crystal & space group & case & method & result & experiment \\
\hline
IrRuGe4 & P4/mmm & - & PBEsol+DMFT & largest paramagnetic-state d-shell local moment at long times 0.117 Bohr magnetons; maximum short-time (τ = 0) d-shell moment 1.417 Bohr magnetons; quasiparticle mass enhancement 1.057 & - \\
zinc-blende InP & F-43m & +2.4% uniaxial strain along [110] & PET-MAD-S 1.6 (machine-learned potential) & volume 26.0 A^3/atom & unstrained InP (F-43m): volume = 25.03 Å³/atom (diffraction) \\
B4InN5 & Imm2 & - & r2SCAN meta-GGA & minimum optical phonon frequency ω_min at the Γ point (imaginary modes negative) 161.4 1/cm; mean phonon thermal conductivity κph at a temperature of 300 K 57.19 W/(m·K); mean κ_lat of the monoisotopic crystal at T = 300 K 60.29 W/(m·K) & - \\
fluorite-type PtSn2 & - & (111)-plane biaxial strain: +2% & optB88-vdW & density of states N(E) averaged over approximately EF ± 0.2 eV 0.416 states/eV per atom; mean magnitude of the group velocity on the Fermi surface 8.318 10⁵ m/s; elastic strain energy 5.158 meV atom⁻¹; average in-plane stress (σxx + σyy)/2 (tensile > 0) 1.601 GPa & - \\